Q: What does BLYP give for AlB2-type yttrium diboride [#191]?
A: The a is 3.318 angstrom and the unit-cell edge length c is 3.913 angstrom.
When it is measured, a = 3.3 Å (AlB2 type).

Q: What does revPBE give for Ag [Fm-3m]?
A: The a is 4.192 angstrom.
In the lab, it shows a = 4.08 Å (photographic X-ray diffraction).

Q: What does PBE give for Pt₂Pr [#227]?
A: The a is 7.834 angstrom.
In the lab, it shows a = 7.709 Å.

Q: What does HSE06 give for AgPdI₃O₉ [#2] (remark: it relaxed far from the starting structure)?
A: The a is 7.565 angstrom, the length of lattice vector b is 8.492 angstrom, the unit-cell edge length c is 8.326 angstrom, the α is 64.49 degrees, the angle between the a and c axes is 79.43 degrees and the lattice angle γ is 85.12 degrees.

Task: estimate the PBEsol result for defect chalcopyrite mercury indium selenide.
Answer: a 5.845 angstrom and unit-cell edge length c 11.538 angstrom
In the lab, HgIn2Se4 (I-4) shows a = 5.764, c = 11.8 Å (defect chalcopyrite, 298 K).

Task: estimate the revPBE result for Ni2MnGa [Fm-3m].
Answer: a 5.849 angstrom
As measured, Ni2MnGa (Fm-3m) has a = 5.825 Å (L2_1, 298 K).

Q: What does optB86b-vdW give for Sb5O7I [P21/c]?
A: The a is 6.795 angstrom, the length of lattice vector b is 12.629 angstrom, the unit-cell edge length c is 13.462 angstrom and the angle between the a and c axes is 121.28 degrees.

Task: estimate the PBEsol result for CdCs₂Ge₃S₈ [#19].
Answer: a 7.411 angstrom, length of lattice vector b 12.733 angstrom and unit-cell edge length c 17.000 angstrom
In experiments on CdCs2Ge3S8 (P212121), a = 7.419, b = 12.51, c = 17.084 Å (293 K, diffraction, on the paper's own axes).

Task: estimate the B3LYP result for B19 PtTi.
Answer: a 4.650 angstrom, length of lattice vector b 2.791 angstrom and unit-cell edge length c 4.917 angstrom
Experiment gives it a = 4.592, b = 2.761, c = 4.838 Å (powder, on the paper's own axes).

Task: estimate the PBE+D3 result for xenotime thulium phosphate.
Answer: a 6.827 angstrom and unit-cell edge length c 5.974 angstrom
Experimentally, it has a = 6.848, c = 5.994 Å (zircon).

Task: estimate the HSEsol result for kesterite CZTS.
Answer: a 5.384 angstrom and unit-cell edge length c 10.763 angstrom
In the lab, it shows a = 5.434 Å (tetragonal).

Task: estimate the RPBE result for AlB2-type zirconium diboride.
Answer: a 3.187 angstrom and unit-cell edge length c 3.560 angstrom
Experimentally, it has a = 3.17, c = 3.532 Å (polycrystal, X-ray diffraction).

Task: estimate the B3LYP result for AgTlCs₂Br₆ [#225].
Answer: a 11.476 angstrom
Measurements on it find a = 11.08 Å.

Task: estimate the BLYP result for α-gallium telluride (remark: it relaxed far from the starting structure).
Answer: a 28.088 angstrom, length of lattice vector b 4.263 angstrom, unit-cell edge length c 15.289 angstrom and angle between the a and c axes 130.51 degrees
Experimentally, it has a = 17.404, b = 4.077, c = 10.456 Å (on the paper's own axes).

Q: What does HSE06+D3 give for indium(III) chloride [#12]?
A: The a is 6.392 angstrom, the length of lattice vector b is 11.054 angstrom, the unit-cell edge length c is 6.244 angstrom and the angle between the a and c axes is 109.62 degrees.
Measurements on it find a = 6.415, b = 11.09, c = 6.292 Å (229.99 K, X-ray diffraction, on the paper's own axes).

Task: estimate the MS2 result for rock-salt RbBr [Fm-3m].
Answer: a 6.901 angstrom
Measurements on RbBr (Fm-3m) find a = 6.868 Å (NaCl structure, x-ray diffraction).

Task: estimate the vdW-DF-cx result for B2 MgY [#221].
Answer: a 3.772 angstrom
In experiments on MgY (Pm-3m), a = 3.79 Å (CsCl type, 298 K).

Q: What does rVV10 give for NiLuC₂ [#38]?
A: The a is 3.495 angstrom, the length of lattice vector b is 4.505 angstrom and the unit-cell edge length c is 6.018 angstrom.
Measurements on NiLuC2 (Amm2) find a = 3.451, b = 4.479, c = 5.986 Å (single crystal, 298 K, single-crystal XRD, on the paper's own axes).

Task: estimate the revPBE result for Ba2B6O9(OH)4 [P21].
Answer: a 7.083 angstrom, length of lattice vector b 8.873 angstrom, unit-cell edge length c 8.726 angstrom and angle between the a and c axes 101.29 degrees

Task: estimate the r2SCAN result for PdTe2 [P-3m1].
Answer: a 4.086 angstrom and unit-cell edge length c 5.202 angstrom
Measurements on it find a = 4.03, c = 5.12 Å (CdI2 type (C6)).

Q: What does OFR2 give for alpha-SnS [Pnma]?
A: The a is 11.113 angstrom, the length of lattice vector b is 3.955 angstrom and the unit-cell edge length c is 4.389 angstrom.
When SnS (Pnma) is measured, a = 11.19, b = 3.98, c = 4.33 Å (295 K, synchrotron powder XRD, on the paper's own axes).

Task: estimate the revPBE result for sodium [#229].
Answer: a 4.284 angstrom
Experimentally, it has a = 4.289 Å (bcc).

Task: estimate the r2SCAN result for D019 lanthanum trialuminide.
Answer: a 6.740 angstrom and unit-cell edge length c 4.574 angstrom
Experiment gives LaAl3 (P63/mmc) a = 6.667, c = 4.616 Å (hexagonal, precipitate in Ti alloy).

Q: What does PBE give for full-Heusler Pd₂LiGe?
A: The a is 6.080 angstrom.
In the lab, Pd2LiGe (Fm-3m) shows a = 6.01 Å (Heusler (L2_1A type), X-ray diffraction).